Relaxed structures from a DFT study of Co on Dy's site in Dy2O3 (Ia-3)

They can include metastable forms and reference structures, such as a clean host or a free molecule. Learned potentials proposed many of the starting structures, and made any amorphous part.

A periodic cell (CoDy31O48, charge +2, net moment 6 μB), relaxed in HSE06 with forces of up to 0.16 eV/Å left:
80
Lattice="0 0 -10.5989 0 10.5989 0 10.5989 0 0" pbc="T T T"
Dy 7.894 2.346 -10.572
Dy 2.68 3.059 -10.548
Co 0.049 10.315 -10.54
O 9.209 9.268 -9.672
O 3.77 1.38 -9.608
O 6.798 3.943 -9.551
O 1.491 6.698 -9.562
O 9.62 1.443 -9.348
O 1.04 3.839 -9.232
O 6.354 6.831 -9.24
O 4.203 9.121 -9.24
O 1.266 9.673 -9.22
O 6.67 1.056 -9.107
O 3.921 4.268 -9.103
O 9.23 6.371 -9.112
Dy 5.295 2.663 -8.28
Dy 0.003 7.949 -8.315
Dy 2.962 0.028 -7.966
Dy 8.288 10.546 -8
Dy 2.303 5.33 -7.937
Dy 7.609 5.328 -7.944
Dy 0.053 2.683 -7.615
Dy 5.278 7.959 -7.622
O 1.366 1.052 -6.776
O 9.239 4.256 -6.815
O 3.922 6.356 -6.8
O 6.674 9.56 -6.824
O 4.231 1.499 -6.691
O 6.344 3.806 -6.688
O 1.036 6.814 -6.675
O 9.547 9.101 -6.696
O 9.098 1.37 -6.477
O 3.777 9.248 -6.359
O 1.49 3.923 -6.349
O 6.788 6.689 -6.348
Dy 5.295 0.008 -5.315
Dy 10.583 0.004 -5.323
Dy 2.651 2.306 -5.28
Dy 7.944 2.978 -5.342
Dy 5.298 5.303 -5.308
Dy 10.592 5.317 -5.305
Dy 2.648 7.612 -5.299
Dy 7.94 8.295 -5.314
O 6.832 1.351 -4.254
O 3.808 3.92 -4.256
O 9.09 6.684 -4.258
O 1.484 9.23 -4.242
O 1.03 1.488 -3.856
O 9.557 3.771 -3.927
O 4.252 6.798 -3.931
O 6.362 9.13 -3.907
O 3.917 1.032 -3.79
O 6.677 4.238 -3.83
O 1.36 6.346 -3.783
O 9.233 9.599 -3.79
Dy 5.315 2.649 -3
Dy 10.571 7.949 -2.983
Dy 2.996 5.294 -2.668
Dy 8.266 5.301 -2.672
Dy 7.6 10.543 -2.654
Dy 2.274 10.557 -2.68
Dy 10.575 2.711 -2.316
Dy 5.28 7.947 -2.313
O 1.373 4.172 -1.512
O 6.667 6.355 -1.512
O 3.895 9.565 -1.51
O 6.446 1.496 -1.391
O 4.271 3.797 -1.365
O 9.548 6.77 -1.387
O 0.938 9.161 -1.312
O 9.565 0.894 -1.105
O 9.085 3.895 -1.07
O 3.775 6.679 -1.051
O 6.777 9.231 -1.043
O 1.418 1.2 -0.789
Dy 5.289 0 -0.012
Dy 5.302 5.334 -0.004
Dy 10.586 5.315 -0.004
Dy 7.959 7.619 -0.033
Dy 2.631 8.312 -0.025

A periodic cell (CoDy31O48, charge +1, net moment 5 μB), relaxed in HSE06 with forces of up to 0.26 eV/Å left:
80
Lattice="0 0 -10.5989 0 10.5989 0 10.5989 0 0" pbc="T T T"
Dy 2.623 2.963 -10.571
Dy 10.584 5.309 -10.596
O 9.269 9.499 -9.718
O 3.831 1.377 -9.559
O 6.82 3.921 -9.567
O 1.501 6.681 -9.562
O 9.794 1.331 -9.362
O 0.981 3.777 -9.221
O 6.356 6.824 -9.249
O 4.231 9.105 -9.239
O 1.346 9.656 -9.226
O 6.728 1.046 -9.104
O 3.9 4.243 -9.103
O 9.23 6.473 -9.107
Dy 5.315 2.659 -8.294
Dy 0.058 8.021 -8.331
Dy 2.973 0.02 -7.975
Dy 7.622 5.325 -7.967
Dy 2.297 5.313 -7.945
Dy 8.268 10.574 -7.9
Dy 0.049 2.654 -7.553
Dy 5.273 7.942 -7.621
O 1.38 1.033 -6.758
O 9.239 4.258 -6.813
O 3.91 6.34 -6.801
O 6.669 9.55 -6.817
O 4.258 1.503 -6.671
O 6.353 3.82 -6.684
O 1.035 6.828 -6.683
O 9.545 9.101 -6.706
O 9.094 1.374 -6.41
O 6.78 6.67 -6.361
O 3.78 9.232 -6.358
O 1.489 3.917 -6.342
Dy 2.661 2.296 -5.272
Dy 7.937 2.997 -5.306
Dy 5.29 5.298 -5.302
Dy 10.589 5.311 -5.288
Dy 2.643 7.613 -5.287
Dy 7.937 8.269 -5.305
Dy 0.002 10.588 -5.288
Dy 5.281 10.593 -5.289
O 6.808 1.361 -4.26
O 3.8 3.923 -4.247
O 9.088 6.663 -4.245
O 1.49 9.231 -4.219
O 1.034 1.49 -3.891
O 9.55 3.779 -3.918
O 4.242 6.786 -3.926
O 6.343 9.086 -3.936
O 3.916 1.035 -3.778
O 6.666 4.255 -3.804
O 1.353 6.35 -3.783
O 9.218 9.542 -3.835
Dy 5.3 2.647 -2.988
Dy 10.573 7.961 -2.974
Dy 2.261 0.006 -2.62
Dy 2.972 5.28 -2.638
Dy 8.286 5.281 -2.644
Dy 7.633 10.581 -2.647
Dy 10.559 2.6 -2.262
Dy 5.28 7.944 -2.314
O 1.355 4.201 -1.476
O 6.686 6.366 -1.482
O 3.902 9.563 -1.5
O 9.277 0.934 -1.435
O 6.373 1.502 -1.373
O 4.236 3.773 -1.357
O 9.545 6.787 -1.369
O 0.934 9.182 -1.32
O 9.09 3.9 -1.023
O 3.789 6.666 -1.048
O 6.776 9.236 -1.049
O 1.365 1.252 -0.888
Co 0.112 10.548 -0.098
Dy 7.955 2.246 -0.03
Dy 5.295 5.295 -0.002
Dy 7.952 7.653 -0.042
Dy 2.627 8.323 -0.021
Dy 5.292 10.596 -0.004

A periodic cell (CoDy31O48, charge -2, net moment 2 μB), relaxed in HSE06 with forces of up to 0.19 eV/Å left:
80
Lattice="0 0 -10.5989 0 10.5989 0 10.5989 0 0" pbc="T T T"
Dy 2.609 2.948 -10.57
Dy 7.965 7.614 -10.592
Co 0.399 0.366 -10.231
O 3.862 1.379 -9.564
O 6.811 3.912 -9.571
O 1.502 6.673 -9.559
O 8.974 9.125 -9.428
O 9.538 1.514 -9.222
O 1.046 3.848 -9.215
O 6.335 6.778 -9.235
O 4.277 9.113 -9.225
O 6.689 1.036 -9.106
O 3.938 4.252 -9.085
O 9.23 6.298 -9.114
O 1.387 9.517 -9.072
Dy 5.326 2.641 -8.305
Dy 10.574 7.991 -8.334
Dy 2.959 0.025 -8
Dy 2.306 5.312 -7.954
Dy 7.619 5.28 -7.968
Dy 8.325 10.589 -7.988
Dy 0.038 2.595 -7.649
Dy 5.311 7.96 -7.619
O 9.241 4.232 -6.815
O 3.941 6.346 -6.803
O 6.676 9.557 -6.797
O 1.393 1.033 -6.748
O 4.265 1.51 -6.673
O 6.359 3.791 -6.668
O 1.038 6.796 -6.682
O 9.579 9.096 -6.643
O 6.806 6.66 -6.354
O 3.793 9.229 -6.364
O 9.126 1.372 -6.331
O 1.522 3.925 -6.344
Dy 2.655 2.293 -5.285
Dy 7.974 2.977 -5.297
Dy 0.002 5.29 -5.318
Dy 5.306 5.293 -5.303
Dy 2.64 7.607 -5.315
Dy 7.958 8.289 -5.308
Dy 0 10.596 -5.284
Dy 5.29 10.588 -5.307
O 6.791 1.36 -4.273
O 9.09 6.648 -4.275
O 1.495 9.219 -4.292
O 3.805 3.928 -4.25
O 1.05 1.492 -3.924
O 9.57 3.801 -3.933
O 4.254 6.793 -3.937
O 6.331 9.076 -3.949
O 3.926 1.027 -3.799
O 6.672 4.242 -3.803
O 1.373 6.325 -3.815
O 9.221 9.532 -3.804
Dy 5.295 2.628 -2.989
Dy 0.017 7.956 -2.977
Dy 7.628 0.004 -2.644
Dy 2.99 5.298 -2.634
Dy 8.301 5.287 -2.65
Dy 2.272 10.565 -2.603
Dy 0.004 2.61 -2.287
Dy 5.298 7.945 -2.307
O 9.143 1.167 -1.636
O 1.384 4.265 -1.482
O 6.658 6.319 -1.52
O 1.169 8.977 -1.456
O 3.962 9.565 -1.499
O 6.313 1.481 -1.377
O 4.245 3.78 -1.367
O 9.545 6.792 -1.387
O 1.532 1.38 -1.079
O 6.804 9.208 -1.065
O 9.11 3.951 -1.031
O 3.81 6.663 -1.038
Dy 8.009 2.258 -0.035
Dy 0.009 5.311 -0.01
Dy 5.301 5.276 -0.008
Dy 2.619 8.312 -0.004
Dy 5.325 10.585 -0.001

A periodic cell (CoDy31O48, charge +4, net moment 4 μB), relaxed in DD-RSH-CAM with forces of up to 0.13 eV/Å left:
80
Lattice="0 0 -10.5989 0 10.5989 0 10.5989 0 0" pbc="T T T"
Dy 2.634 2.959 -10.589
Dy 5.266 5.285 -10.595
O 9.159 9.426 -9.809
O 3.82 1.368 -9.564
O 6.793 3.902 -9.582
O 1.511 6.706 -9.551
O 4.128 9.115 -9.254
O 1.113 9.739 -9.343
O 1.054 3.818 -9.199
O 6.36 6.766 -9.16
O 6.685 1.021 -9.098
O 9.536 1.556 -9.142
O 3.922 4.228 -9.119
O 9.246 6.433 -9.106
Dy 5.289 2.638 -8.279
Dy 0.065 7.911 -8.268
Dy 2.912 0.046 -8.008
Dy 7.668 5.215 -8.041
Dy 2.359 5.318 -7.959
Dy 8.239 10.573 -7.904
Dy 5.18 8.031 -7.72
Dy 0.084 2.74 -7.542
O 1.352 1.05 -6.793
O 9.26 4.278 -6.786
O 4.012 6.369 -6.793
O 6.654 9.453 -6.798
O 4.232 1.458 -6.697
O 6.356 3.846 -6.68
O 1.077 6.817 -6.679
O 9.545 9.12 -6.741
O 9.08 1.389 -6.456
O 3.755 9.259 -6.39
O 1.581 3.954 -6.289
O 6.972 6.606 -6.274
Dy 0.004 0.002 -5.312
Dy 2.604 2.2 -5.334
Dy 7.949 2.977 -5.307
Dy 0.005 5.309 -5.257
Dy 5.303 5.303 -5.293
Dy 2.661 7.632 -5.278
Dy 5.292 10.59 -5.293
Dy 8.006 8.389 -5.242
O 3.64 3.988 -4.311
O 9.045 6.672 -4.287
O 1.493 9.24 -4.255
O 6.852 1.329 -4.223
O 1.018 1.476 -3.917
O 9.538 3.776 -3.912
O 4.255 6.758 -3.913
O 6.374 9.124 -3.883
O 3.94 1.133 -3.807
O 6.6 4.224 -3.81
O 1.359 6.378 -3.776
O 9.249 9.583 -3.812
Dy 10.577 7.958 -2.979
Dy 5.391 2.565 -2.908
Dy 2.307 0.016 -2.666
Dy 8.28 5.266 -2.655
Dy 7.671 10.543 -2.586
Dy 2.926 5.376 -2.547
Dy 10.594 2.61 -2.259
Dy 5.303 7.944 -2.305
O 1.349 4.21 -1.478
O 6.666 6.325 -1.471
O 3.925 9.557 -1.523
O 6.407 1.459 -1.371
O 4.223 3.801 -1.442
O 9.548 6.747 -1.393
O 0.962 9.193 -1.391
O 9.398 0.855 -1.188
O 1.443 1.278 -0.967
O 9.092 3.875 -1.039
O 3.779 6.701 -1.016
O 6.817 9.206 -0.978
Co 0.202 10.544 -0.241
Dy 7.925 7.524 -0.054
Dy 2.585 8.329 -0.067
Dy 7.916 2.297 0
Dy 0.005 5.286 0.001
Dy 5.277 10.585 -0.001

A periodic cell (CoDy31O48, charge +3, net moment 3 μB), relaxed in DD-RSH-CAM with forces of up to 0.22 eV/Å left:
80
Lattice="0 0 -10.5989 0 10.5989 0 10.5989 0 0" pbc="T T T"
Dy 10.587 5.297 -10.595
Dy 2.692 3.065 -10.533
O 3.802 1.386 -9.608
O 6.823 3.926 -9.568
O 1.497 6.698 -9.555
O 9.154 9.398 -9.643
O 1.225 9.722 -9.498
O 9.813 1.423 -9.35
O 1.003 3.801 -9.207
O 6.351 6.827 -9.242
O 4.2 9.115 -9.223
O 6.732 1.065 -9.116
O 3.92 4.274 -9.1
O 9.236 6.425 -9.111
Dy 0.002 7.988 -8.361
Dy 5.317 2.671 -8.292
Dy 2.979 0.057 -7.981
Dy 7.615 5.33 -7.951
Dy 2.303 5.338 -7.925
Dy 8.22 10.53 -7.887
Dy 5.269 7.933 -7.613
Dy 0.072 2.697 -7.518
O 1.375 1.012 -6.77
O 9.235 4.262 -6.801
O 3.907 6.357 -6.784
O 6.66 9.536 -6.803
O 4.237 1.48 -6.714
O 6.349 3.809 -6.694
O 1.029 6.843 -6.689
O 9.553 9.096 -6.697
O 9.112 1.366 -6.443
O 6.779 6.673 -6.35
O 3.757 9.25 -6.368
O 1.501 3.935 -6.319
Dy 2.673 2.305 -5.286
Dy 7.93 2.985 -5.33
Dy 5.29 5.291 -5.308
Dy 10.588 5.331 -5.312
Dy 2.645 7.618 -5.284
Dy 7.935 8.266 -5.307
Dy 5.291 10.593 -5.302
Dy 10.593 10.582 -5.291
O 6.821 1.352 -4.257
O 3.817 3.903 -4.248
O 9.101 6.679 -4.228
O 1.489 9.213 -4.128
O 1.064 1.483 -3.858
O 9.548 3.784 -3.929
O 4.238 6.779 -3.932
O 6.362 9.113 -3.928
O 3.926 1.028 -3.795
O 6.676 4.241 -3.821
O 1.347 6.339 -3.787
O 9.233 9.537 -3.815
Dy 5.321 2.652 -2.994
Dy 10.531 7.889 -2.996
Dy 2.986 5.271 -2.664
Dy 8.255 5.291 -2.652
Dy 2.344 10.598 -2.689
Dy 7.639 10.559 -2.659
Dy 10.543 2.692 -2.354
Dy 5.295 7.937 -2.338
O 1.365 4.142 -1.493
O 6.683 6.37 -1.499
O 3.893 9.542 -1.494
O 6.425 1.495 -1.384
O 4.265 3.79 -1.363
O 9.55 6.777 -1.364
O 9.439 0.882 -1.304
O 0.902 9.186 -1.195
O 9.09 3.891 -1.06
O 3.804 6.654 -1.065
O 6.771 9.239 -1.066
O 1.411 1.193 -0.78
Dy 5.306 -0.001 -0.015
Dy 7.909 2.312 -0.025
Dy 5.327 5.311 -0.014
Dy 7.944 7.652 -0.025
Dy 2.727 8.249 -0.002
Co 10.453 10.549 -0.002

A periodic cell (CoDy31O48, charge +3, net moment 7 μB), relaxed in DD-RSH-CAM with forces of up to 0.14 eV/Å left:
80
Lattice="0 0 -10.5989 0 10.5989 0 10.5989 0 0" pbc="T T T"
Dy 2.703 3.057 -10.531
O 9.192 9.369 -9.67
O 3.825 1.39 -9.584
O 6.816 3.924 -9.57
O 1.481 6.735 -9.55
O 9.826 1.398 -9.39
O 1.191 9.889 -9.312
O 1.016 3.812 -9.214
O 6.353 6.831 -9.24
O 4.14 9.109 -9.233
O 6.732 1.054 -9.12
O 3.926 4.276 -9.094
O 9.228 6.396 -9.103
Dy 5.331 2.673 -8.29
Dy 10.56 7.932 -8.327
Dy 3.043 0.071 -7.92
Dy 2.303 5.334 -7.926
Dy 7.612 5.318 -7.947
Dy 8.233 10.521 -7.916
Dy 5.266 7.933 -7.614
Dy 0.068 2.696 -7.541
O 1.38 1.009 -6.79
O 9.241 4.263 -6.795
O 3.906 6.353 -6.787
O 6.666 9.539 -6.814
O 4.261 1.498 -6.682
O 6.354 3.813 -6.688
O 1.023 6.826 -6.686
O 9.543 9.086 -6.703
O 9.11 1.361 -6.466
O 6.778 6.676 -6.355
O 1.502 3.924 -6.326
O 3.788 9.243 -6.344
Dy 2.671 2.304 -5.266
Dy 7.934 2.979 -5.335
Dy 5.295 5.295 -5.303
Dy 10.593 5.331 -5.293
Dy 2.647 7.611 -5.286
Dy 7.941 8.26 -5.295
Dy 5.306 10.59 -5.282
Dy 10.59 10.576 -5.308
O 6.829 1.351 -4.247
O 3.814 3.906 -4.247
O 9.107 6.682 -4.223
O 1.485 9.215 -4.191
O 1.049 1.475 -3.869
O 9.548 3.782 -3.928
O 4.239 6.776 -3.925
O 6.366 9.105 -3.924
O 3.925 1.026 -3.784
O 6.681 4.24 -3.823
O 1.353 6.354 -3.769
O 9.234 9.551 -3.817
Dy 5.318 2.651 -2.991
Dy 10.561 7.944 -2.954
Dy 2.982 5.268 -2.669
Dy 8.262 5.302 -2.657
Dy 2.307 10.56 -2.687
Dy 7.631 10.556 -2.652
Dy 10.536 2.688 -2.363
Dy 5.302 7.937 -2.339
O 1.364 4.13 -1.494
O 6.678 6.365 -1.497
O 3.9 9.539 -1.506
O 6.407 1.492 -1.379
O 4.267 3.801 -1.36
O 9.553 6.772 -1.36
O 9.392 0.89 -1.343
O 0.915 9.232 -1.187
O 9.093 3.886 -1.058
O 3.785 6.664 -1.061
O 6.773 9.231 -1.053
O 1.434 1.223 -0.819
Dy 2.696 8.235 -0.064
Co 10.432 10.501 -0.143
Dy 7.901 2.305 -0.025
Dy 5.325 5.315 -0.006
Dy 10.582 5.29 -0.004
Dy 7.951 7.642 -0.029
Dy 5.297 10.588 -0.017

A periodic cell (CoDy31O48, charge +2, net moment 2 μB), relaxed in DD-RSH-CAM with forces of up to 0.25 eV/Å left:
80
Lattice="0 0 -10.5989 0 10.5989 0 10.5989 0 0" pbc="T T T"
Dy 5.312 0.001 -10.589
Dy 7.98 2.282 -10.565
Dy 2.637 2.975 -10.57
Dy 0.01 5.282 -10.597
Dy 5.284 5.266 -10.596
O 9.164 9.399 -9.842
O 3.826 1.367 -9.556
O 6.822 3.917 -9.555
O 1.509 6.701 -9.542
O 1.051 9.685 -9.485
O 9.684 1.42 -9.293
O 1.052 3.831 -9.218
O 6.324 6.797 -9.24
O 4.152 9.104 -9.215
O 6.709 1.032 -9.094
O 3.929 4.241 -9.091
O 9.226 6.435 -9.103
Dy 5.316 2.651 -8.288
Dy 0.034 7.92 -8.303
Dy 2.97 0.05 -7.961
Dy 8.33 0.049 -7.917
Dy 2.33 5.306 -7.938
Dy 7.606 5.307 -7.943
Dy 0.03 2.645 -7.628
Dy 5.276 7.952 -7.61
O 1.366 1.013 -6.792
O 9.236 4.244 -6.823
O 3.917 6.367 -6.769
O 6.683 9.566 -6.813
O 4.23 1.469 -6.698
O 6.348 3.806 -6.675
O 1.041 6.836 -6.683
O 9.563 9.118 -6.746
O 9.117 1.367 -6.361
O 1.507 3.921 -6.354
O 6.782 6.682 -6.355
O 3.764 9.253 -6.351
Dy 0.017 0 -5.276
Dy 2.661 2.317 -5.295
Dy 7.948 2.982 -5.308
Dy 0.005 5.278 -5.313
Dy 5.297 5.297 -5.296
Dy 2.651 7.625 -5.265
Dy 7.94 8.29 -5.327
Dy 5.306 10.598 -5.297
O 9.103 6.666 -4.262
O 6.823 1.35 -4.238
O 3.817 3.913 -4.249
O 1.494 9.229 -4.091
O 1.056 1.504 -3.907
O 9.56 3.782 -3.927
O 4.245 6.791 -3.914
O 6.363 9.106 -3.908
O 3.929 1.047 -3.784
O 6.679 4.239 -3.81
O 1.354 6.338 -3.802
O 9.226 9.537 -3.836
Dy 5.328 2.643 -2.977
Dy 10.524 7.89 -3.011
Dy 2.982 5.271 -2.655
Dy 8.291 5.257 -2.665
Dy 2.329 0.085 -2.617
Dy 7.643 10.563 -2.631
Dy 10.598 2.639 -2.28
Dy 5.287 7.936 -2.319
O 1.365 4.219 -1.49
O 6.668 6.327 -1.503
O 3.904 9.546 -1.489
O 6.412 1.473 -1.361
O 4.24 3.77 -1.364
O 9.555 6.75 -1.38
O 9.368 0.88 -1.339
O 0.903 9.191 -1.269
O 9.109 3.887 -1.045
O 3.788 6.665 -1.048
O 6.812 9.212 -1
O 1.393 1.32 -0.92
Dy 7.909 7.527 -0.065
Co 10.578 0.251 -0.049
Dy 2.675 8.281 -0.012

A periodic cell (CoDy31O48, charge +1, net moment 1 μB), relaxed in DD-RSH-CAM:
80
Lattice="0 0 -10.5989 0 10.5989 0 10.5989 0 0" pbc="T T T"
Dy 7.987 2.252 -10.572
Dy 2.636 2.976 -10.56
O 9.258 9.329 -9.734
O 3.832 1.38 -9.559
O 6.82 3.918 -9.56
O 1.494 6.713 -9.568
O 9.733 1.338 -9.332
O 1.268 9.734 -9.262
O 1.041 3.833 -9.221
O 6.358 6.82 -9.247
O 4.184 9.111 -9.237
O 6.712 1.033 -9.105
O 3.919 4.244 -9.105
O 9.232 6.414 -9.113
Dy 5.324 2.656 -8.292
Dy 0.028 7.989 -8.35
Dy 2.975 0.041 -7.964
Dy 7.618 5.314 -7.957
Dy 8.345 10.571 -7.991
Dy 2.308 5.325 -7.945
Dy 0.04 2.637 -7.625
Dy 5.279 7.953 -7.623
O 1.379 1.042 -6.768
O 9.244 4.242 -6.821
O 3.921 6.355 -6.788
O 6.68 9.554 -6.825
O 4.243 1.496 -6.681
O 6.354 3.813 -6.679
O 1.04 6.821 -6.683
O 9.562 9.101 -6.716
O 9.11 1.364 -6.417
O 1.495 3.92 -6.357
O 6.786 6.678 -6.36
O 3.779 9.245 -6.359
Dy 0 -0.001 -5.303
Dy 5.299 0.001 -5.304
Dy 2.655 2.309 -5.276
Dy 7.952 2.978 -5.321
Dy 0 5.297 -5.3
Dy 5.3 5.301 -5.3
Dy 2.643 7.619 -5.287
Dy 7.94 8.289 -5.322
O 6.819 1.354 -4.242
O 3.812 3.922 -4.246
O 9.105 6.677 -4.25
O 1.487 9.233 -4.187
O 1.032 1.495 -3.888
O 9.553 3.776 -3.92
O 4.24 6.787 -3.923
O 6.35 9.106 -3.924
O 3.917 1.041 -3.78
O 6.677 4.241 -3.814
O 1.353 6.359 -3.781
O 9.219 9.559 -3.838
Dy 5.313 2.644 -2.982
Dy 10.552 7.964 -2.976
Dy 8.288 5.279 -2.66
Dy 2.25 0.028 -2.612
Dy 2.977 5.28 -2.648
Dy 7.624 10.553 -2.637
Dy 10.57 2.61 -2.255
Dy 5.278 7.941 -2.312
O 1.363 4.184 -1.49
O 6.676 6.351 -1.495
O 3.884 9.563 -1.5
O 6.413 1.488 -1.368
O 4.242 3.78 -1.356
O 9.557 6.763 -1.381
O 9.328 0.867 -1.341
O 0.866 9.259 -1.272
O 9.1 3.884 -1.038
O 3.775 6.681 -1.047
O 6.762 9.22 -1.043
O 1.337 1.269 -0.867
Dy 5.297 0.001 -0.003
Dy 5.296 5.301 -0.001
Dy 10.597 5.298 -0.002
Dy 7.963 7.625 -0.048
Dy 2.608 8.346 -0.03
Co 10.597 10.597 -0.003

A periodic cell (CoDy31O48, charge +1, net moment 3 μB), relaxed in DD-RSH-CAM with forces of up to 0.21 eV/Å left:
80
Lattice="0 0 -10.5989 0 10.5989 0 10.5989 0 0" pbc="T T T"
Dy 2.623 2.961 -10.577
Dy 10.584 5.308 -10.595
O 9.224 9.47 -9.677
O 3.838 1.38 -9.559
O 6.824 3.915 -9.568
O 1.49 6.703 -9.56
O 9.772 1.255 -9.347
O 1.29 9.725 -9.297
O 0.983 3.781 -9.216
O 6.358 6.822 -9.247
O 4.203 9.11 -9.24
O 6.721 1.051 -9.103
O 3.906 4.25 -9.103
O 9.232 6.463 -9.104
Dy 5.312 2.662 -8.291
Dy 0.032 8.034 -8.343
Dy 2.963 0.031 -7.985
Dy 2.297 5.322 -7.951
Dy 7.622 5.324 -7.965
Dy 8.264 10.557 -7.904
Dy 5.269 7.943 -7.624
Dy 0.063 2.666 -7.537
O 1.379 1.039 -6.764
O 9.241 4.256 -6.809
O 3.907 6.344 -6.797
O 6.658 9.538 -6.804
O 4.252 1.493 -6.678
O 6.357 3.818 -6.683
O 1.035 6.833 -6.692
O 9.541 9.099 -6.696
O 9.104 1.38 -6.415
O 6.778 6.671 -6.363
O 3.771 9.236 -6.37
O 1.487 3.917 -6.344
Dy 2.666 2.297 -5.274
Dy 7.945 2.992 -5.307
Dy 5.293 5.299 -5.304
Dy 10.59 5.32 -5.287
Dy 2.64 7.615 -5.288
Dy 7.935 8.265 -5.302
Dy 0.002 10.59 -5.292
Dy 5.28 10.587 -5.289
O 6.815 1.357 -4.25
O 3.807 3.921 -4.247
O 9.088 6.663 -4.238
O 1.482 9.23 -4.22
O 1.034 1.493 -3.902
O 9.555 3.78 -3.915
O 4.244 6.787 -3.927
O 6.354 9.098 -3.921
O 3.921 1.044 -3.782
O 6.672 4.25 -3.806
O 1.357 6.356 -3.786
O 9.22 9.546 -3.834
Dy 5.308 2.65 -2.988
Dy 10.571 7.961 -2.971
Dy 2.266 0.013 -2.621
Dy 2.976 5.284 -2.643
Dy 8.289 5.276 -2.64
Dy 7.643 10.566 -2.639
Dy 10.585 2.598 -2.253
Dy 5.282 7.943 -2.312
O 1.357 4.213 -1.477
O 6.687 6.366 -1.481
O 3.904 9.563 -1.5
O 9.346 0.866 -1.351
O 6.401 1.497 -1.377
O 4.24 3.775 -1.36
O 9.544 6.777 -1.367
O 0.919 9.198 -1.327
O 3.784 6.674 -1.05
O 6.772 9.233 -1.05
O 9.098 3.874 -1.022
O 1.398 1.281 -0.927
Co 0.1 10.547 -0.12
Dy 7.945 2.241 -0.024
Dy 5.294 5.301 -0.002
Dy 7.959 7.659 -0.03
Dy 2.612 8.333 -0.04
Dy 5.293 10.592 -0.002

A periodic cell (CoDy31O48, charge -2, net moment 2 μB), relaxed in DD-RSH-CAM with forces of up to 0.15 eV/Å left:
80
Lattice="0 0 -10.5989 0 10.5989 0 10.5989 0 0" pbc="T T T"
Dy 7.968 7.628 -10.595
Dy 2.567 2.921 -10.499
Co 0.245 0.211 -10.389
O 3.941 1.382 -9.623
O 6.813 3.92 -9.567
O 1.501 6.698 -9.562
O 9.071 9.188 -9.51
O 9.597 1.441 -9.263
O 0.987 3.929 -9.212
O 6.339 6.794 -9.234
O 4.254 9.126 -9.232
O 6.717 1.036 -9.106
O 3.927 4.255 -9.081
O 9.228 6.344 -9.117
O 1.362 9.556 -9.118
Dy 5.331 2.644 -8.314
Dy 10.594 7.996 -8.331
Dy 2.933 0.098 -8.039
Dy 2.296 5.314 -7.951
Dy 7.632 5.288 -7.966
Dy 8.339 10.582 -7.988
Dy 0.112 2.55 -7.68
Dy 5.286 7.971 -7.621
O 9.252 4.234 -6.821
O 3.931 6.355 -6.792
O 6.68 9.549 -6.809
O 1.398 0.977 -6.664
O 4.27 1.514 -6.683
O 6.365 3.801 -6.676
O 1.044 6.797 -6.673
O 9.57 9.093 -6.651
O 9.141 1.365 -6.359
O 6.795 6.662 -6.357
O 3.786 9.24 -6.361
O 1.525 3.909 -6.343
Dy 2.659 2.284 -5.28
Dy 7.983 2.975 -5.325
Dy 0.004 5.278 -5.319
Dy 5.301 5.289 -5.307
Dy 2.643 7.62 -5.302
Dy 7.952 8.279 -5.309
Dy 5.29 10.589 -5.317
Dy 10.594 10.592 -5.266
O 6.809 1.36 -4.269
O 9.1 6.65 -4.269
O 3.815 3.921 -4.242
O 1.492 9.217 -4.24
O 1.048 1.492 -3.897
O 9.56 3.792 -3.932
O 4.252 6.783 -3.933
O 6.336 9.085 -3.949
O 3.935 1.031 -3.795
O 6.676 4.239 -3.815
O 1.372 6.33 -3.799
O 9.216 9.517 -3.799
Dy 5.304 2.632 -2.977
Dy 0.009 7.96 -2.962
Dy 8.291 5.288 -2.655
Dy 2.987 5.275 -2.624
Dy 2.273 10.589 -2.593
Dy 7.641 10.598 -2.641
Dy 10.596 2.613 -2.276
Dy 5.296 7.94 -2.316
O 9.209 1.085 -1.545
O 1.377 4.246 -1.471
O 6.657 6.324 -1.512
O 3.95 9.557 -1.5
O 6.364 1.482 -1.378
O 4.248 3.775 -1.357
O 9.529 6.797 -1.391
O 1.077 9.081 -1.386
O 6.808 9.203 -1.079
O 1.475 1.359 -1.037
O 9.104 3.942 -1.041
O 3.799 6.669 -1.046
Dy 8.019 2.257 -0.011
Dy 0.004 5.327 -0.016
Dy 5.291 5.277 -0.005
Dy 2.615 8.327 -0.009
Dy 5.342 10.58 -0.004
